1. Er₂SbO₂ in I4/mmm: HSE06 hybrid DFT volume 19.2 Å³/atom
2. Zr6AlGa2C3 in C2/m: HSE06 hybrid DFT volume 16.9 Å³/atom
3. Ga₂AlP₂As in P-3m1, at 1.5 GPa: DFT (PBEsol) (remark: without LO-TO splitting) highest zone-center phonon 283 cm-1
4. Ni₃Ga₂Al in P-3m1: SCAN formation energy -0.53 eV/atom
5. LaAuAl5 in P4/mmm: r²SCAN+SOC density of states within about 0.2 eV of the Fermi level 0.268 states/eV per atom
6. NaZn2AlO4 in I-42m: PBEsol on HSE06 bands+SOC electron mobility at 300 K (mean over directions) 124.0 cm²/(V s), electron mobility at 300 K (in the basal plane) 129.5 cm²/(V s), electron mobility at 300 K (along c) 113.0 cm²/(V s)
7. Al₃BN₂P₂ in P-4m2, +0.8% biaxial strain in the (001) plane: DFT-LDA computed smallest direct gap 0.477 eV
8. Nb₄Ni in Fmmm: optB86b-vdW density of states within about 0.2 eV of the Fermi level 1.010 states/eV per atom
9. ZrCu2Si2 in Fmmm: MACE-MPA-0 (machine-learned potential) volume 14.4 Å³/atom
10. manganese (Mn) in R-3m: DFT-LDA volume 10.1 Å³/atom [experiment: Mn (I-43m): volume 12.21 Å³/atom (298 K, diffraction)]
11. NaAg₃Li₂Sb₂ in P3m1: HSE06 hybrid DFT computed band gap 0.00 eV
12. LaNiCuGa in R3m, +1.5% uniaxial strain along [1-100]: r²SCAN+rVV10 volume 18.7 Å³/atom
13. Tl₃Ga₃SeS₂Te₃ in P1, at 2 GPa: r²SCAN+D3(BJ) (remark: without LO-TO splitting) highest zone-center phonon 337 cm-1
14. ScTiN in P-6m2: HSE06 hybrid DFT formation energy -1.22 eV/atom
15. Ga₃AlN₃As in Pm, on the lattice of In3AlN3As: DFT (PBEsol) lowest optical phonon at the zone centre (negative if imaginary) 86.53 cm⁻¹
16. Zn₅Se₄Te in I-4m2, +2% biaxial strain in the (100) plane, other dimensions held: Stillinger-Weber (force field) (remark: without LO-TO splitting) highest zone-center phonon 318 cm-1
17. Rb₂ZnO₂ in I4/mmm: DFT (PBEsol) long-wavelength refractive index (mean over directions) 1.725
18. CuAlSiSe₄ in I-4: r2SCAN meta-GGA computed band gap 2.25 eV
19. iron diphosphide (FeP₂) in I4/mcm: DFT (PBEsol) density of states within about 0.2 eV of the Fermi level 0.474 states/eV per atom
20. Ni4InGe3 in Im-3m: DFT (PBEsol) formation energy -0.08 eV/atom
21. Mg2AsH in R-3m: PET-OMat-S (machine-learned potential) lowest optical phonon at the zone centre (negative if imaginary) -370.4 cm⁻¹
22. YLaAl₂Si₂ in P-3m1: LDA (VWN) density of states within about 0.2 eV of the Fermi level 0.281 states/eV per atom
23. SrZn2P2 in P-3m1: PBEsol+D3(BJ) (remark: doubtful: it includes the strain energy of another functional's geometry) formation energy -0.70 eV/atom
24. Ti₂ZnGa in P4/mmm: PET-MAD-S 1.6 (machine-learned potential) bulk modulus 111 GPa